cuprite cuprous oxide(111) surface, film thickness 4.9 Å by DFT (LDA) (remark: doubtful: it includes the strain energy of another functional's geometry) → surface energy γ 1.11 J m-2
PtS in P42/mmc, (101) surface, 9.0 Å film by DFT-PBE → ionization energy 5.32 eV
silicon-I, neutral interstitial O (O_{i}), 32-atom cell, μ_i = μ_i(pure element) by SevenNet-l3i5 (machine-learned potential) → defect formation energy -1.87 eV
Fe6CoPt in P4/mmm by DFT-PBEsol → length of lattice vector a 4.048 angstrom, lattice constant c 5.751 angstrom
demicheleite-(I) (BiSI) in Pnma, Se substituting for S, 1 in 8 by hybrid DFT (HSE06) → calculated largest energy gap near the Fermi level 2.302 eV, calculated gap between the highest occupied and lowest unoccupied levels 2.302 eV [experimental value: undoped BiSI (Pnma): band gap = 1.5 eV (powder, room-temperature diffuse reflectance)]
MoS2Se2Ta in P-6m2, W dopant on a Mo site (WMo), 1 of 4 replaced by PBE+D3(BJ) → density of states within about 0.4 eV of the Fermi energy 0.365 states/eV per atom
CN2Nb2Ta in P3m1, Zr dopant on a Nb site (ZrNb) (next to 3 C and 3 N), 1 of 8 replaced by DFT-PBE → substitution energy E_sub 0.26 eV
GeMg2O6Ti in R3, F dopant on an O site (FO) (site 2 of 2), 1 of 24 replaced by r²SCAN+D3(BJ)-ATM (remark: doubtful: it includes the strain energy of another functional's geometry) → substitution energy E_sub 0.43 eV
ordered NiGe0.5Si0.5(110) surface in Pmm2, film thickness 6.8 Å by DFT-PBE → density of states within about 0.2 eV of the Fermi energy 0.370 states/eV per atom
titanium monoselenide (TiSe) in Pnma, neutral antisite Ti on the Se sublattice (TiSe), 32-atom supercell by DFT-PBEsol → density of states within about 0.4 eV of the Fermi energy 0.749 states/eV per atom
In2AlGaS6 in R3 by DFT-PBE → average volume per atom 20.4 Å3/atom
diamond-cubic germanium in Fd-3m, substitutional P (PGe), 1 of 32 replaced by DFT (LDA) → density of states within about 0.4 eV of the Fermi energy 0.121 states/eV per atom
InAlSb2 in I-42d, (110) surface, 4.5 Å film by DFT-PBEsol → electron affinity 3.79 eV
CoNiPd(11-20) surface in P3m1, film thickness 6.5 Å by DFT-PBEsol → surface energy γ 2.17 J m-2
Ba2Pd7Hg3O14 in C2/m, Pt substituting for Pd (site 4 of 4), 1 in 7 by DFT-PBE → density of states within about 0.4 eV of the Fermi energy 0.203 states/eV per atom
Ga4AlAs5 in Cm by DFT (LDA) → shortest interatomic distance d_min 2.435 angstrom
ordered Hf0.25Zr0.5Ti0.25Si0.75Ge0.25 in Pm by DFT (LDA) (remark: doubtful: it includes the strain energy of another functional's geometry) → ΔH_mix relative to HfTi3Si3Ge (Pm) and HfZr3Si3Ge (Pm) 18.47 meV per atom
ordered CuGa0.5In0.5O2(11-20) surface in P-3m1, film thickness 4.7 Å by DFT-PBEsol → electron affinity 4.35 eV
tungsten diphosphide (WP2) in Cmc21, (010) surface, film thickness 11.2 Å by DFT (LDA) → calculated E_gap 0.00 eV [experimental value: bulk WP2 (Cmc21): band gap = 0 eV (a metal, no gap)]
hcp Ni in P63/mmc by DFT-PBEsol → density of states within about 0.4 eV of the Fermi energy 1.674 states/eV per atom, spin polarization near the Fermi level -67.98 %, highest spin magnetic moment among all atomic sites 0.612 μ_B [experimental value: Ni (fcc, Fm-3m): ordered moment = 0.6 μB (for Ni, 0 K, neutron diffraction)]
Al3CuHf2 in R-3m, Si dopant on an Al site (SiAl), 1 of 12 replaced by DFT-PBE → substitution energy E_sub -0.25 eV
half-Heusler FeSbTa(110) surface, film thickness 10.5 Å by WC (remark: doubtful) → calculated E_gap 0.00 eV [experimental value: bulk FeSbTa (F-43m): band gap = 0.53 eV (room-temperature FTIR reflectance)]
Nb3Re2Sc in Cm by DFT-PBE → length of lattice vector a 9.307 angstrom, unit-cell edge length b 5.300 angstrom, lattice constant c 5.475 angstrom
clinoenstatite-type magnesium metagermanate(001) surface, film thickness 10.2 Å by DFT-PBE → ionization energy 6.15 eV
GeSi2(001) surface in C2/m, 3.8 Å thick hydrogen-passivated film by DFT-PBE → electron affinity 3.05 eV
NbO4W(100) surface in Cmmm, film thickness 10.4 Å by DFT (LDA) → surface energy γ 1.90 J m-2
K3P in P63/mmc, (0001) surface, 10.1 Å film by PBE+D3 (remark: doubtful: it includes the strain energy of another functional's geometry) → surface energy γ 0.32 J m-2
ilmenite sodium niobate, neutral missing Nb atom (VNb), 40-atom supercell by DFT-PBEsol → mean radial displacement of the defect's first coordination shell (positive outward) 0.376 angstrom, maximum host-atom displacement 0.582 angstrom
Co3LaNiZn in P-6m2 by SCAN → density of states within about 0.4 eV of the Fermi energy 0.626 states/eV per atom, spin polarization near the Fermi level -36.50 %, highest spin magnetic moment among all atomic sites 1.550 μ_B
Ga2NP in R3m, S dopant on a N site (SN), 1 of 7 replaced by DFT-PBEsol → substitution energy E_sub -0.91 eV
InGaAl2P4 in Cm by DFT-PBEsol → average volume per atom 21.5 Å3/atom
Al3CoNi2 in P-3m1 by MACE-MPA-0 (machine-learned potential) → enthalpy of formation -0.63 eV/atom